Calculated properties

r2SCAN+U run on FeO (space group I41/a) finished: largest atomic magnetic moment = 3.43 Bohr magnetons, magnetisation μ0M = 0.00 T, ferromagnetic stabilization energy relative to the lowest competing magnetic order = -31.4 meV per magnetic atom; vs expt.: FeO (Fm-3m): ordered moment 4.03 μB (for Fe, for the composition Fe₀.₉₉O, at 8 K, by neutron diffraction, on a powder)
r2SCAN+U run on cesium iron oxide CsFeO2 (space group Cc) finished: largest atomic magnetic moment = 3.67 Bohr magnetons, magnetisation μ0M = 0.00 T, ferromagnetic stabilization energy relative to the lowest competing magnetic order = -344.6 meV per magnetic atom; vs expt.: CsFeO2 (Pbca): ordered moment 3.9 μB (for Fe, neutron powder diffraction)
r²SCAN run on lithium orthothiophosphate (space group I-42m) finished: volume per atom = 20 Å³ per atom
r2SCAN+rVV10 run on potassium nickel bromide K2NiBr6 (space group Fm-3m) finished: formation energy = -1.0 eV/atom
r2SCAN+rVV10 run on iron(II) chloride (space group P-6m2) finished: formation energy = -1.0 eV/atom; vs expt.: FeCl2 (R-3m): formation enthalpy -341.79 kJ/mol (298.15 K)
HSE run on sodium thallium lutetium fluoride NaTl2LuF6 (space group Pmma) finished: calculated min. direct gap = 4.67 eV
HSE run on rubidium copper titanium telluride RbCuTiTe3 (space group P2_1/m) finished: calculated band gap Eg = 0.3 eV
r²SCAN run on rubidium yttrium oxide RbYO2 (space group R-3m) finished: electronic dielectric permittivity εel (r2SCAN meta-GGA) = 3.44
r²SCAN run on rubidium rhenium fluoride RbReF5 (space group C2/m) finished: ρ = 5.47 g/cc, formation energy ΔEcp relative to the most competing phases = 52 meV per atom, E_coh = 4.37 eV/atom
r2SCAN+U fit to orders run on MnFe2O3(OH)3 (space group Pmn2_1), transition: Néel finished: molecular-field Néel point (fit to ordered spin states) = 508 K, paramagnetic Curie temperature θp by total-energy mapping of magnetic orders = -703 K, magnon bandwidth from energy mapping = 67 meV, magnon speed from a fit to the energies of magnetic configurations = 24.2 km/s
r2SCAN with spin-orbit coupling run on half-Heusler ZrIrSb finished: split-off energy Δ0 at the VBM in r²SCAN = 0.634 eV, r²SCAN spin-splitting energy ΔE at the VBM = 1 meV, conduction-band-edge spin splitting calculated with r²SCAN = 0.000 meV, αR (CBM, r2SCAN) = 0.03 eV Å, valley splitting Δv of the valence band edge at the r²SCAN level = 0.000 meV
GGA-PBE run on vanadium iron aluminum silicide V3Fe9Al2Si2 (space group P4mm) finished: magnetic moment per atom = 0.3 μB per atom
r2SCAN+U run on FeGaO2(OH)2 (space group Fdd2) finished: ρ = 4.95 g/cc, formation energy ΔEcp relative to the most competing phases = 29 meV per atom
r2SCAN+U run on barium manganese oxide Ba3Mn4O9 (space group P-6m2) finished: volume per atom = 13 Å³ per atom
r²SCAN run on calcium aluminum phosphide Ca3Al2P4 (space group C2/c) finished: volume per atom = 22 Å³ per atom
r²SCAN run on Sr2CrNbO6 (space group Fm-3m) finished: magnetisation μ0M = 0.00 T
r²SCAN run on Zr-Mn-Pd compound ZrMnPd2 (space group Fm-3m) finished: magnetic moment per atom = 1.2 μB per atom
r²SCAN run on Er-Ir-In compound ErIr2In (space group P6_3/mmc) finished: volume per atom = 19 Å³ per atom
r²SCAN run on sodium iron oxide Na5Fe4O8 (space group P-4) finished: ρ = 3.44 g/cc, formation energy ΔEcp relative to the most competing phases = 111 meV per atom, E_coh = 4.36 eV/atom, DOS(EF) = 0.59 per eV per atom
HSE run on praseodymium oxyiodide (space group P4/nmm) (remark: 4f levels left out) finished: calculated min. direct gap = 4.70 eV
r²SCAN run on manganese palladium phosphide MnPdP (space group P-62m) finished: ρ = 7.33 g/cc, E_coh = 4.11 eV/atom, DOS(EF) = 0.33 per eV per atom
r2SCANh run on rhombohedral Ba2BiSbO6 finished: magnetic moment per atom = 0.0 μB per atom
r²SCAN run on Hf2CN (space group Fd-3m) finished: magnetic moment per atom = 0.0 μB per atom
r²SCAN run on hafnium nickel silicide Hf2Ni3Si8 (space group Amm2) finished: formation energy = -0.5 eV/atom